First-principles data

crystal & symmetry & system & method & remark & result & measured \\
\hline
triclinic C$_{4}$F$_{6}$S$_{4}$ & #2 & - & r²SCAN+D4 & - & net magnetization 0.00 μB/atom & - \\
tetragonal BaHo$_{2}$O$_{5}$Zn & #140 & - & PBE & - & heat of formation -2.85 eV atom⁻¹ & - \\
triclinic P$_{2}$PoS$_{5}$Sr$_{2}$ & #2 & - & r2SCAN & - & computed smallest direct band-gap energy E$_{g}$,dir 1.94 eV & - \\
monoclinic B$_{2}$O$_{5}$Si & #5 & - & PBE & - & heat of formation -2.52 eV atom⁻¹ & - \\
monoclinic CCl$_{2}$F$_{6}$Si & #4 & - & r²SCAN+rVV10 & - & density ρ 2.24 g/cm³; ΔE vs. competing phases 38 meV atom⁻¹; cohesive energy (E$_{coh}$) 4.30 eV atom⁻¹ & - \\
monoclinic Ba$_{2}$CoO$_{4}$Sr & #15 & - & r²SCAN+U & the magnetic order is undecided & net magnetization 0.38 μB/atom & - \\
cubic LiO$_{4}$Re & #216 & - & r2SCAN & - & density ρ 2.84 g/cm³; ΔE vs. competing phases 21 meV atom⁻¹; cohesive energy (E$_{coh}$) 5.39 eV atom⁻¹ & LiO4Re (phase not stated): density 4.61 g/cm³ \\
cubic BiTe & #225 & - & PBE & - & average volume per atom 34.4 Å³ per atom & volume 33.85 Å³/atom (diffraction) \\
monoclinic CdCrF$_{4}$ & #14 & start: HSE06 & spin-polarised G₀W₀@HSE06 & - & energy of the lowest unoccupied d state relative to the CBM (G0W0 on HSE06) 2.22 eV & - \\
orthorhombic AlMgSc$_{2}$ & #63 & - & r2SCAN & - & net magnetization 0.00 μB/atom & - \\
monoclinic Cu$_{3}$K$_{2}$O$_{4}$ & #12 & - & r2SCAN & - & current spin polarization along the optimal direction 0.0 %; largest altermagnetic band splitting 0.00 eV; average altermagnetic spin splitting 0.000 eV & - \\
Tl2CdZrSe4 & I-42m & - & r²SCAN+rVV10 & - & density ρ 6.92 g/cm³; ΔE vs. competing phases 77 meV atom⁻¹; cohesive energy (E$_{coh}$) 3.75 eV atom⁻¹ & - \\
orthorhombic As$_{4}$K$_{4}$Ra$_{2}$Sn & #36 & - & r²SCAN+rVV10 & - & net magnetization 0.00 μB/atom & - \\
cubic Au$_{2}$GdMg & #225 & - & r2SCAN & - & density ρ 11.39 g/cm³; cohesive energy (E$_{coh}$) 3.91 eV atom⁻¹; total DOS at the Fermi energy 0.50 per eV per atom & - \\
orthorhombic BPa & #63 & - & r2SCAN & - & heat of formation -0.31 eV atom⁻¹ & - \\
Ag3SeCl & R3 & - & r²SCAN+rVV10 & - & computed VBM–CBM gap 0.88 eV & - \\